First-principles data

Within GW (G0W0 from LDA), ordered MoSe1.5Te0.5 (P3m1) (remark: doubtful) is found to have a computed band gap of 0.72 eV. As measured, MoSe1.5Te0.5 (alloy, P63/mmc) has an optical gap of 1.42 eV (1 layer, photoluminescence peak).
Within GW (G0W0 from PBE), Ge2SSe (Pmn21) is found to have a computed band gap of 1.11 eV. When Ge2SSe (alloy, Pnma) is measured, the band gap is 1.28 eV (optical absorption).
Bi5Sb3Se12 (Pm) (under +3.6% shear between [100] and [010]) was studied in r2SCAN+D3(BJ), where its computed band gap equals 1.10 eV.
Within PBE0, GeSi3 (P3m1) (+2.4% biaxial strain in the (0001) plane, other dimensions held) (remark: doubtful: the step to a band edge, which was taken from another method's bands, may not hold here) is found to have a computed band gap of 1.63 eV.
Within HSE06@PBE, rutile GeO2 (+1.6% uniaxial deformation along [100]) is found to have a computed band gap of 3.39 eV. In the lab, unstrained GeO2 (rutile, P42/mnm) shows a band gap of 4.6 eV (single crystal, spectroscopic ellipsometry).
Within HSE06@PBE, rutile HfO2 (P42/mnm) is found to have a computed band gap of 5.84 eV. Experiment gives HfO2 (phase not stated) a band gap of 5.6 eV.
Within HSE06@PBE, cubic perovskite CsCaF3 (Pm-3m) (+1% biaxial strain in the (001) plane) is found to have a computed band gap of 8.92 eV.
fluorite-type SiO2 (Fm-3m) was studied in HSE06@PBE, where its computed band gap equals 3.65 eV. Experiment gives SiO2 (phase not stated) a band gap of 9.0 eV (300 K).
cubic CsPbF3 (Pm-3m) was studied in PBEsol, where its computed band gap equals 2.33 eV.
Mg2GeSiN4 (Pc) (+2% uniaxial deformation along [100]) was studied in PBEsol+D3(BJ), where its computed band gap equals 3.47 eV.
AlGa2ScN4 (P-42m) (pressurized to 12 GPa) was studied in HSE06, where its computed band gap equals 4.27 eV.
Within WC, CdAg3 (Pnnm) is found to have a computed band gap of 0.00 eV.
rock salt YbSe ((001) biaxial strain, ε = +2%) was studied in HSE06 (remark: 4f levels left out), where its computed band gap equals 2.71 eV. As measured, unstrained YbSe (Fm-3m) has a band gap of 1.45 eV (upper end of a quoted experimental range).
WSSe (P-3m1) (+1.5% shear strain between [1-100] and [11-20]) was studied in GW (G0W0 from PBE), where its computed band gap equals 1.12 eV. Experimentally, WSSe (P3m1) has an optical gap of 1.89 eV (film, 1 layer, 4 K, reflectance contrast and photoluminescence).
ZrTiSi4 (F222) (+2.4% uniaxial strain along [100], other dimensions held) was studied in PBE, where its computed band gap equals 0.00 eV.
AuNiSn2 (P-6m2) (-3.6% biaxial strain in the (0001) plane, other dimensions held) was studied in PBE, where its computed band gap equals 0.00 eV.
Within HSE06@PBE, Mg3PAs (Pmm2) (+3% biaxial strain in the (001) plane, other dimensions held) is found to have a computed band gap of 1.70 eV.
Within rev-vdW-DF2, Mn2AsP2 (P63/mmc) (cell parameters taken from Mn2SbP2) is found to have a computed band gap of 0.00 eV.
Se (C2/m) was studied in TPSS, where its computed band gap equals 0.00 eV. Experimentally, Se (hexagonal selenium, P3121) has a band gap of 1.8 eV (quoted experimental value).
Within PBEsol, Nb2LiKO6 (C2) ((001) biaxial strain, ε = +0.8%) is found to have a computed band gap of 3.53 eV.
Within LDA, SnGeSi (C2/m) ((001) biaxial strain, ε = +1%) is found to have a computed band gap of 0.00 eV.
Zn2HfSiO6 (R3) (at 4 GPa) was studied in HSE06@PBE, where its computed band gap equals 5.52 eV.
Within AM05, NiTi2 (Fd-3m) (pressurized to 4.5 GPa) is found to have a computed band gap of 0.00 eV.
CsHClF (Ima2) ((010) biaxial strain, ε = -0.5%) was studied in PBEsol, where its computed band gap equals 5.21 eV.
Within PBEsol, Cr2ScLiO4 (Pmmm) is found to have a computed band gap of 0.00 eV.
Mg3PSb (P3m1) (pressurized to 4 GPa) was studied in GLLB-SC, where its computed band gap equals 1.61 eV.
ScNbH2 (Pmmm) (+2.4% uniaxial strain along [100]) was studied in RPBE, where its computed band gap equals 0.00 eV.
ZnHgCdS3 (P3m1) ((0001) biaxial strain, ε = -3.6%) was studied in PBE0, where its computed band gap equals 1.93 eV.
Within PBE, InYBa2Te5 (Cmc21) is found to have a computed band gap of 0.73 eV. Measurements on InYBa2Te5 (Cmc21) find a band gap of 1.36 eV (powder, diffuse reflectance).
Within LDA, Al2NP (P-6m2) is found to have a computed band gap of 0.37 eV.
Within HSE06@PBE, CsLiSO (P3m1) is found to have a computed band gap of 2.02 eV.
Within PBE, Sr4ZrTi3O12 (Pmmm) (at 2 GPa) is found to have a computed band gap of 2.10 eV.